Computed values

NaBaHgBi in F-43m was studied in HSEsol, where its theoretical direct gap Eg,dir equals 1.043 eV.
SnSb2Te4 in R-3m (-2.4% biaxial strain in the (0001) plane) was studied in HISS, where its theoretical direct gap Eg,dir equals 0.673 eV.
MgV2S6 in C2/m (-1.5% biaxial strain in the (001) plane) was studied in DFT-PBEsol, where its theoretical direct gap Eg,dir equals 0.811 eV.
Within hybrid DFT (HSE06), In3NbO4 in Imm2, orthorhombic is found to have a theoretical direct gap Eg,dir of 2.474 eV.
Within vdW-DF-C09, Ga4TeSeS2 in Cm (+1% biaxial strain in the (100) plane) is found to have a theoretical direct gap Eg,dir of 0.539 eV.
ordered Mg0.2Zn0.8O in I4/mmm, tetragonal (+0.75% biaxial strain in the (100) plane) was studied in rMS-RPBEl, where its theoretical direct gap Eg,dir equals 2.541 eV. In the lab, Mg0.2Zn0.8O (alloy, Fm-3m) shows a smallest direct gap of 4.73 eV (film, abstract says band gap).
Within PBE0, ordered In0.8Al0.2As in I-4, tetragonal is found to have a theoretical direct gap Eg,dir of 1.430 eV.
Within hybrid DFT (HSE06), B2BaO6Ti in R-3, rhombohedral (on the lattice of BaB2HfO6) is found to have a theoretical direct gap Eg,dir of 3.924 eV.
Within r2SCAN+rVV10, ordered GeSe0.5Te0.5 in R3m, rhombohedral is found to have a theoretical direct gap Eg,dir of 1.204 eV.
Cs2F4O2Os in C2/m, monoclinic (+2.4% uniaxial strain along [001]) was studied in hybrid DFT (HSE06), where its theoretical direct gap Eg,dir equals 3.166 eV.
Within DFT (LDA), Ca2In2Se5 in P-3m1, trigonal (remark: doubtful: the gap is so narrow that the bands may be crossed or inverted) is found to have a theoretical direct gap Eg,dir of 0.049 eV.
titanium dioxide-II in Pbcn, orthorhombic (-1% biaxial strain in the (001) plane) was studied in MVS, where its theoretical direct gap Eg,dir equals 3.123 eV. Experimentally, unstrained TiO2 (anatase, I41/amd) has a smallest direct gap of 3.5 eV.